{"compound": "PNO", "space_group": "Cc", "method": "r2SCAN", "bulk modulus [GPa]": 59, "expt.": "PNO (alloy, I-42d): bulk modulus 71 GPa (X-ray diffraction in a diamond anvil cell to 48 GPa)"}
{"compound": "BaScIn2O6", "space_group": "R-3", "method": "MACE-MPA-0 (machine-learned potential)", "bulk modulus [GPa]": 82}
{"compound": "Mn2GeSe4", "space_group": "I-42m", "method": "r2SCAN", "remark": "doubtful: it relaxed to a cell whose proportions differ from the given one's by over 8%", "bulk modulus [GPa]": 31}
{"compound": "YMo4Cu3O12", "space_group": "Im-3", "method": "r2SCAN", "bulk modulus [GPa]": 227}
{"compound": "V6NiP", "space_group": "P3", "method": "PET-OMat-S (machine-learned potential)", "bulk modulus [GPa]": 186}
{"compound": "YCo2NiGa4", "space_group": "R-3m", "method": "r2SCAN", "bulk modulus [GPa]": 123}
{"compound": "W2MoS4Te2", "space_group": "Cm", "method": "PET-MAD-S 1.6+D3(BJ) (machine-learned potential)", "bulk modulus [GPa]": 40}
{"compound": "BaSrCaLaTe4", "space_group": "P2/m", "method": "r2SCAN", "bulk modulus [GPa]": 40}